Computed values

r2SCAN+U shifted to the HSE06 gap gives Na3FePd2O6 (No. 2) a calculated onset above band gap of 0.13 eV, an onset of direct absorption at 10 per μm of 2.61 eV, a direct absorption at 589 nm of 0.00 per μm and an efficiency of an ideal solar cell 0.5 μm thick by direct absorption of 15.9 %.

HSE06 hybrid DFT predicts that TlPuTe2 (No. 166) has a calculated least direct gap of 2.02 eV.

r2SCAN+U predicts that CsCeIn2I6 (No. 146) has an energy above hull of 39 meV/atom and a density of 4.09 g/cm³.

r2SCAN meta-GGA predicts that PdAs2 (Pnnm) has an absorption of a small sphere in water (400 to 700 nm) of 10 μm²/μm³ and an absorption of a small sphere in water (700 to 1350 nm) of 3.6 μm²/μm³.

r2SCAN meta-GGA predicts that Mn2RhZn (No. 216) has an absorption of a small sphere in water (400 to 700 nm) of 12 μm²/μm³ and an absorption of a small sphere in water (700 to 1350 nm) of 4.9 μm²/μm³.

r2SCAN meta-GGA predicts that Lu3Au3Sb4 (I-43d) has an electrons per atom (filled shells, Lu 5d) of 2.1, a band centre from the valence band top (filled shells, Lu 5d) of -2.95 eV, an electrons per atom (filled shells, Lu 4f) of 14, a band centre from the valence band top (filled shells, Lu 4f) of -5.51 eV, an electrons per atom (filled shells, Au 5d) of 9.5 and a band centre from the valence band top (filled shells, Au 5d) of -5.41 eV.

r2SCAN+U predicts that CoNb2(P2O7)3 (P21/c) has a quadrupole coupling size (Nb) of 17.6 MHz and a highest NQR line (Nb) of 2.77 MHz.

r2SCAN meta-GGA predicts that Hf2Rh3Al (No. 164) has a mean interband ε2 from 800 to 2500 nm of 37.

r2SCAN meta-GGA gives Y4Ir3Ga16 (No. 123) a plasma frequency of 2.85 eV, a rms Fermi velocity of 6.45 ×10⁵ m/s, a resistivity times mean free path of 42.3 ×10⁻¹⁶ Ω m², a lowest plasma frequency of 1.86 eV, a highest plasma frequency of 3.23 eV and a resistivity times mean free path along best axis of 34.4 ×10⁻¹⁶ Ω m².

HSE06 hybrid DFT gives Mn3FeO8 (R-3m) a calculated least direct gap of 3.08 eV.

r2SCAN meta-GGA gives Ho2CuB8O16 (No. 55) a site moments without 4f moments (Cu) of 0.71 μB.

r2SCAN meta-GGA predicts that alpha-copper pyroarsenate has a quadrupole coupling size (As) of 89.6 MHz and a highest NQR line (As) of 45.8 MHz.

r2SCAN meta-GGA predicts that VFeAl (No. 107) has a unscreened plasma energy of free electrons of 4.12 eV, a least unscreened plasma energy over polarisations of 3.94 eV, a lowest plasmon of 17.81 eV, a sunlight absorbed by an opaque piece of 45 %, a daylight through a 10 nm film of 21 % and a width of hyperbolic range of 0.00 eV.

r2SCAN meta-GGA gives AcAg2 (No. 191) a colour CIELAB (L*) of 89, a colour CIELAB (a*) of 0.00, a colour CIELAB (b*) of 12 and a colour CIELAB (C*) of 12.

r2SCAN meta-GGA predicts that CaIrIn4 (No. 51) has an absorption of a small sphere in water (400 to 700 nm) of 12 μm²/μm³ and an absorption of a small sphere in water (700 to 1350 nm) of 3.0 μm²/μm³.

r2SCAN+U gives Rb2CeInBr6 (No. 14) a nearest neighbours (Ce–Br) of 2.91 Å, a nearest neighbours (In–Br) of 3.23 Å and a nearest neighbours (Rb–Br) of 3.44 Å.

r2SCAN meta-GGA predicts that V3FeIr6 (No. 11) has a states at Fermi level with spin-orbit coupling of 0.59 per eV per atom and a cohesive energy with spin-orbit coupling of 6.15 eV/atom.

r2SCAN+U gives Mg2NiTa2O8 (No. 15) a shear modulus of 74.4 GPa, a Young's modulus of 193 GPa, a Poisson ratio of 0.30, a density of 6.96 g/cm³, a hydrostatic bulk modulus of 158 GPa and a universal anisotropy index of 0.21.

r2SCAN meta-GGA predicts that silica (SiO2) (No. 2) has a volume of 18.9 Å³/atom. Experimentally, SiO2 (P3221) has a volume of 12.55 Å³/atom (diffraction).

r2SCAN meta-GGA gives NaCoHfS3 (No. 11) an energy of formation of -1.37 eV/atom.

r2SCAN+rVV10 gives RbAgUSe3 (Cmcm) a density of 6.51 g/cm³.

r2SCAN meta-GGA predicts that Sc4FeAu3 (No. 123) has a states at Fermi level with spin-orbit coupling of 0.81 per eV per atom.

GW (G0W0@r2SCAN) predicts that AgCuIn2S4 (No. 82) has a quasiparticle weight at valence top of 0.68 and a quasiparticle weight at conduction bottom of 0.77.

r2SCAN meta-GGA predicts that W6AlSi (No. 200) has a field gradient Vzz (W) of 5.74 ×10²¹ V/m², a field gradient's asymmetry (W) of 0.54, a field gradient Vzz (Al) of 0.00 ×10²¹ V/m² and a field gradient Vzz (Si) of 0.00 ×10²¹ V/m².

r2SCAN meta-GGA gives Cu2Te2O5Br2 (No. 81) an electron mass (in the ab plane) of 14 m_e and an electron mass (along c) of 13 m_e.

r2SCAN meta-GGA gives Sc2Pt3Al9 (C2/c) a mean Bader charge (Sc) of 1.39 e, a mean Bader charge (Pt) of -4.83 e and a mean Bader charge (Al) of 1.30 e.

r2SCAN meta-GGA predicts that antiperovskite Sm3TlC has a shear modulus of 57.3 GPa, a Young's modulus of 137 GPa, a Poisson ratio of 0.19, a density of 8.66 g/cm³, a hydrostatic bulk modulus of 74.0 GPa and a universal anisotropy index of 0.02.

r2SCAN meta-GGA predicts that ScPtAg2 (I4/mmm) has an elastic constant (C11) of 181 GPa, an elastic constant (C12) of 134 GPa, an elastic constant (C13) of 95.5 GPa, an elastic constant (C33) of 173 GPa, an elastic constant (C44) of 60.4 GPa and an elastic constant (C66) of 38.9 GPa.

r2SCAN meta-GGA predicts that Dy3Ni6Ga2 (No. 229) has an electrons per atom (filled shells, Ga 4p) of 2.5 and a band centre from the Fermi level (filled shells, Ga 4p) of -3.31 eV.

r2SCAN meta-GGA predicts that HfTiZn (No. 123) has a field gradient Vzz (Hf) of 4.17 ×10²¹ V/m², a field gradient's asymmetry (Hf) of 0.00, a quadrupole coupling size (Hf) of 340 MHz, a highest NQR line (Hf) of 72.8 MHz and a field gradient Vzz (Ti) of 0.04 ×10²¹ V/m².

r2SCAN meta-GGA predicts that ordered Zr0.5Ti0.5Pd2 (No. 63) has a field gradient Vzz (Zr) of 3.26 ×10²¹ V/m², a field gradient's asymmetry (Zr) of 0.03, a quadrupole coupling size (Zr) of 13.9 MHz, a highest NQR line (Zr) of 4.16 MHz, a field gradient Vzz (Ti) of -1.96 ×10²¹ V/m² and a field gradient's asymmetry (Ti) of 0.35.

r2SCAN with spin–orbit coupling predicts that TiFeCoZn (No. 115) has a spin magnetisation of 0.05 T.